crystal  space group  case  functional  remark  result  experiment
CrInO3  #161  -  PBEsol  -  net moment 0.60 μB per atom  -
PtSe4Ti  #10  in the unit cell of TiPtS4  PBE+D3(BJ)  -  mean distance to the nearest neighbour 2.499 Å; mean distance from the Se site to its 3 nearest neighbours 2.509 Å  -
HfSnSi2O8  I-4m2  -  PBEsol  -  static permittivity 11.8  -
VPbAs2Cl2  P2/m  at 0.5 GPa  rVV10  -  volume 23.1 Å³ per atom  -
GaIn3PSb3  #25  +2.25% (001) biaxial strain, out-of-plane dimension fixed  MACE-MPA-0 (machine-learned potential)  without LO-TO splitting  top optical phonon 259 cm⁻¹  -
wurtzite indium phosphide  -  -  GW (G0W0@LDA)  -  calculated band gap 1.28 eV  InP (P63mc): band gap 1.42 eV (nanostructure, 300 K, photoluminescence)
titanium tetrachloride  #15  -  HSE06  -  calculated band gap 3.64 eV  -
AlCr2O6V  #146  +2% (0001) biaxial strain, out-of-plane dimension fixed  HSEsol  not the ground state  calculated band gap 3.10 eV  -
B2 CoGa  #221  -4.5% (001) biaxial strain, out-of-plane dimension fixed  r²SCAN  -  density of states within about 0.2 eV of the Fermi level 0.472 states/eV per atom; mean Fermi velocity 3.240 10⁵ m/s; energy relative to the unstrained cell 72.85 meV/atom; mean in-plane stress, positive in tension -24.35 GPa  -
PtPdSi2  Pmn21  +1% biaxial strain in the (010) plane  LDA  -  volume 14.7 Å³ per atom  -
CuIr2  #140  +1% equibiaxial strain in (001)  PET-OMAD-S (machine-learned potential)  -  volume 13.6 Å³ per atom  -
LaYAl2O6  R32  at 8 GPa  PBE  -  mean electron mass 1.23 electron masses  -